Calculated properties

Compound	Space group	Case	Theory	Remark	Result	expt.
HfZrCTe	#187	-	MS-B86bl	-	calculated bandgap 0.00 eV	-
hexagonal diamond tin	#194	-	WC	-	cell volume per atom 35.5 A^3/atom	Sn (I41/amd): volume = 27.06 Å³/atom (298 K, diffraction)
Mo2O2BrCl7	#1	-	SevenNet-0+D3(BJ) (machine-learned potential)	doubtful	alloy formation enthalpy from the I4 parent compounds MoOCl4 and MoOBr4 -1.684 meV per atom	-
Li4SrAs2	R-3m	-	GGA-PBEsol	without LO-TO splitting	maximum zone-center phonon frequency (no LO-TO splitting) 427 1/cm	-
Ir2RhCu	#99	-	WC	-	cell volume per atom 13.5 A^3/atom	-
VMoPt4	#47	on the lattice of NbMoPt4	GGA-PBEsol	without LO-TO splitting	maximum zone-center phonon frequency (no LO-TO splitting) 210 1/cm	-
Rb2NaCaF6	#225	-	HISS	without LO-TO splitting	maximum zone-center phonon frequency (no LO-TO splitting) 399 1/cm	-
Ta2Co	#140	-	RPA@r²SCAN	-	formation energy per atom -0.19 eV/atom	-